Calculated properties

Compound & Space group & observed & Method & V/N [Å³/atom] \\
\hline
bismuth orthoborate & R$\bar{3}$c & BiBO3 (P21/c): volume = 13.07 Å³/atom (diffraction) & r2SCAN+rVV10 & 12.9 \\
NdCrBeB3 & Cmmm & - & r2SCAN meta-GGA & 11.4 \\
Al$_4$Ag$_4$Ba & I422 & - & r2SCAN meta-GGA & 21.7 \\
Rb2ErCl5 & Pnma & - & r2SCAN+rVV10 & 30.1 \\